Simulation summary

Formula, Space group, Case, measured, Method, Remark, Result
SrCuO2, Cmcm, -2.4% uniaxial strain along [001], -, WC, -, "DOS near EF (about ±0.2 eV) 0.172 states/eV per atom; ΔE vs. the undeformed cell 5.349 meV atom⁻¹; σ (uniaxial, tension positive) -5.115 GPa"
NiRbO₆I, P312, with the lattice vectors of KNiO₆I, -, PBEsol+U, -, calculated bandgap 1.85 eV
MoO₂, Fm3̄m, -, -, hybrid DFT (HSE06), -, net magnetic moment μ 0.67 μB per atom
β-MnO₂, -, -, volume = 9.26 Å³/atom (diffraction), MACE-MPA-0 (machine-learned potential), -, cell volume per atom 9.8 A^3/atom
Mo₄W₂Nb₃, P3̄m1, -, -, hybrid DFT (HSE06), -, ΔEf -0.11 eV per atom
C₂N₄O₄S₃, C2/c, under 4.5 GPa pressure, -, HSE06+D3, -, electron band mass 2.43 m₀
Tl₂BeGeTe₄, I4̄2m, "ordering with I4̄2m symmetry, 33% of pairs unlike", -, vdW-DF2, doubtful: it includes the strain energy of another functional's geometry, total energy minus that of the I4̄2m configuration in which 100% of pairs are unlike 43.56 meV atom⁻¹
Nb, -, sheared by +1.8% between the [110] and [001] axes, -, hybrid DFT (HSE06), -, DOS near EF (about ±0.2 eV) 1.246 states/eV per atom; ⟨vF⟩ 6.720 10⁵ m/s
Sn₂Cu₂Ca, C2/m, -, -, r²SCAN-L, -, cell volume per atom 21.3 A^3/atom
IrPtBa₂Sb₂, P6̄m2, -, -, hybrid DFT (HSE06), without LO-TO splitting, top zone-centre optical mode 193 cm⁻¹
WO₃, P6/mmm, -, -, DFT (r2SCAN), -, avg. NN distance rNN 1.989 Å; cell length a 3.614 Å; unit-cell parameter c 3.782 Å; mean distance d_avg of the 8 nearest atoms from the W site 2.038 Å
SeOH₂, Pca2₁, -, -, rev-vdW-DF2, -, ΔEf -0.40 eV per atom
C₇H₉NO₂Se, P1, uniaxial [001] strain of +1.2%, -, rVV10, doubtful: the cell isn't fully relaxed, cell volume per atom 9.9 A^3/atom
ReF₆, P3̄1m, -, "ReF6 (phase not stated): density = 4.06 g/cm³ (solid, below melting point)", r²SCAN+D3(BJ), -, cell length a 4.882 Å; unit-cell parameter c 4.592 Å; ρ_calc 5.260 g/cm3; avg. NN distance rNN 1.852 Å
SbPTe₃, C2/m, -, -, HSE06+D3(BJ), doubtful: it includes the strain energy of another functional's geometry, ΔEf 0.07 eV per atom
ZnNa₂Br₄, Cmmm, -, -, MGGAC, -, electron band mass 0.49 m₀
Al₂In₄Ca₃, C2/m, -, -, DFT-PBEsol, -, DOS near EF (about ±0.2 eV) 0.443 states/eV per atom
TiW₃C₂Ge₂, P3m1, -, -, hybrid DFT (HSE06), -, bulk elastic modulus 236 GPa
RbMnCl3, Pm-3m, -, -, DFT-PBEsol, -, θD^el 275.3 K
Cd₂ZrSb, I4̄m2, -, -, HSEsol, -, calculated bandgap 0.00 eV
Ir₄Ru₃, I4/mmm, with the lattice vectors of Ni₃Ir₄, -, DFT-PBEsol, -, DOS near EF (about ±0.2 eV) 0.852 states/eV per atom
GaFe₈C₄, I4/m, -, -, MACE-MPA-0 (machine-learned potential), -, cell volume per atom 9.8 A^3/atom
InRhU, P6̄2m, "(0001) in-plane biaxial strain of +1.5%, no out-of-plane cell relaxation", -, PBEsol+SOC, -, calculated bandgap 0.00 eV
PdGeSe₄, P2/m, -, -, r²SCAN+D3(BJ), -, cell volume per atom 22.4 A^3/atom